Sr3AlAs3 (Cmce): calculated and measured properties

Volume. In the lab it is 28.48 Å³/atom (200 K, diffraction). Calculations give 28.8 Å³/atom with HSE06, 27.99 Å³/atom with PBEsol, 28.03 Å³/atom with PET-OMAD-S (machine-learned potential), 28.45 Å³/atom with r2SCAN+rVV10, 28.82 Å³/atom with r2SCAN and 29.27 Å³/atom with PBE.